DFT results

formula	symmetry	case	theory	remark	result	expt.
ZnMgSi2As4	I-4, no. 82	under uniaxial strain of -2.4% in the [110] direction	DFT (r2SCAN)	-	unit-cell edge length c 11.03 Å; calculated density 4.167 g cm⁻³; average nearest-neighbor distance 2.393 Å; shortest Si–X distance (X in the first shell) 2.352 Å; longest Si bond length in the first coordination shell 2.370 Å; average Poisson strain 0.672 %	-
Sc2AlGaAs4	P4/mmm	-	DFT (PBE)	-	calculated density 4.950 g cm⁻³; average nearest-neighbor distance 2.689 Å; a 3.814 Å; unit-cell edge length c 11.21 Å; average nearest-neighbor distance at the 6-coordinate As site 2.733 Å	-
AlWTa	P-6m2, no. 187	-	MACE-MPA-0 (machine-learned potential)	doubtful: the cell is unstable against strain in DFT	second-order elastic constant C11 283.6 GPa; second-order elastic constant C12 149.8 GPa; second-order elastic constant C13 99.83 GPa; second-order elastic constant C33 346.7 GPa; second-order elastic constant C44 -21.24 GPa	-
GaInPSb	Pmm2, no. 25	(001)-plane biaxial strain: -2.4%, cell clamped out of plane	DFT (PBE)	-	average nearest-neighbor distance 2.515 Å; shortest Sb–X distance (X in the first shell) 2.617 Å; longest Sb bond length in the first coordination shell 2.765 Å	-
caesium dichloroiodide (CsICl2)	R-3m, no. 166	[0001]–[1-100] shear strain: +1.5%	MACE-MPA-0 (machine-learned potential)	without LO-TO splitting	highest optical phonon frequency at Γ 258 cm^-1	-
Ge2ScSbTe5	R3m, no. 160	-	rev-vdW-DF2	-	arithmetic mean of the Voigt and Reuss shear moduli 15.07 GPa; aggregate Young's modulus Y (VRH) 38.83 GPa; second-order elastic constant C11 66.44 GPa; second-order elastic constant C12 23.52 GPa; second-order elastic constant C13 17.32 GPa; second-order elastic constant C33 38.13 GPa	-
Ti3TaNb2C6	P2/m	-	DFT (r2SCAN)	-	mean atomic volume 10.7 Å³ per atom	-
CoTaZrSi2	I-4m2, no. 119	biaxially strained by -3% in the (001) plane	DFT (PBEsol)	-	density of electronic states g(E) within roughly 0.2 eV on either side of the Fermi level 0.787 states/eV per atom; spin polarization ratio near the Fermi energy 6.47 %; max. atomic spin moment m_s 1.060 μ_B	-
alpha-cristobalite germania	-	biaxially strained by +2.4% in the (001) plane	HSE06@PBE	-	calculated E_g^dir 5.270 eV	unstrained GeO2 (rutile, P42/mnm): band gap 4.68 eV
marcasite-type nickel diantimonide	-	biaxially strained by +1.6% in the (010) plane	DFT (r2SCAN)	-	a 5.294 Å; lattice parameter b 6.262 Å; unit-cell edge length c 3.919 Å; calculated density 7.726 g cm⁻³; average nearest-neighbor distance 2.545 Å; shortest Sb–X distance (X in the first shell) 2.545 Å	NiSb2 (Pnnm): a = 5.184, b = 6.318, c = 3.481 Å (diffraction, on the paper's own axes); unstrained NiSb2 (nisbite, Pnnm): density 8 g/cm³ (calculated from X-ray cell)
Cr4FeMnS8	F-43m, no. 216	-	SevenNet-0 (machine-learned potential)	not the ground state	arithmetic mean of the Voigt and Reuss shear moduli 23.73 GPa; aggregate Young's modulus Y (VRH) 60.32 GPa; second-order elastic constant C11 70.36 GPa; second-order elastic constant C12 30.61 GPa; second-order elastic constant C44 26.72 GPa; polycrystalline Poisson's ratio ν (Hill average) 0.271	-
Ga3As2Sb	P3m1, no. 156	-	DFT (r2SCAN)	-	frequency of the lowest Γ-point optical mode (negative values denote imaginary frequencies) 48.54 cm^-1	-